Computed values

| Formula | Symmetry | Case | Theory | Remark | Result | lab value |
|---|---|---|---|---|---|---|
| C4H9NO4Se | Pc | at 1.5 GPa | DFT (LDA) | doubtful | average electron effective mass 3.30 m_0 | - |
| NbW2Al | No. 141 | - | HSE12s | - | DOS near EF (about ±0.4 eV) 0.639 states/eV per atom | - |
| Ti3Cu4 | No. 139 | - | SOGGA | - | DOS near EF (about ±0.2 eV) 0.542 states/eV per atom; spin polarization P close to the Fermi level 2.74 %; largest atomic spin magnetic moment 0.262 μ_B | ordered moment = 0.17 μB (single crystal, for Ti, 5 K, single-crystal neutron diffraction) |
| LuCo2Ga2 | I4/mmm | - | LDA (VWN) | - | DOS near EF (about ±0.2 eV) 0.538 states/eV per atom | - |
| La3Al15Si5O37 | No. 9 | - | HISS | - | theoretical band gap 7.21 eV | - |
| MgAg2HfSe4 | No. 82 | - | PET-OMat-S (machine-learned potential) | - | compression modulus 45 GPa | - |
| CaCu2S2 | No. 164 | - | DFT-HSE06 | - | unit cell dimension a 3.933 Å; unit-cell edge length c 6.520 Å; ρ 4.397 g/cm3; mean nearest-neighbour distance 2.484 Å | a = 3.94, c = 6.523 Å (single crystal, single-crystal X-ray diffraction) |
| V6TeSe | No. 143 | at a pressure of 12 GPa | BLYP | - | DOS near EF (about ±0.4 eV) 0.602 states/eV per atom | - |
| FeIrCuZn | No. 216 | - | v2-sregTM | doubtful: the average over energy may be far from the value at the Fermi level itself, and can even change the other way | DOS near EF (about ±0.2 eV) 0.688 states/eV per atom | - |
| HfZr2CrC4 | No. 1 | Cm-type ordering | DFT-PBEsol | - | net magnetic moment μ 0.18 μB per atom | - |
| Hf2Ni2AlAs | No. 122 | +2% [001] uniaxial strain | DFT-HSE06 | doubtful | average electron effective mass 0.42 m_0 | - |
| SrNi3O4 | No. 65 | - | DFT-PBEsol | - | longitudinal wave speed cL in a polycrystal 4.995 km s⁻¹; transverse sound velocity vt of the polycrystalline aggregate 2.439 km s⁻¹; Debye temperature ΘD from the average sound velocity 349.2 K | - |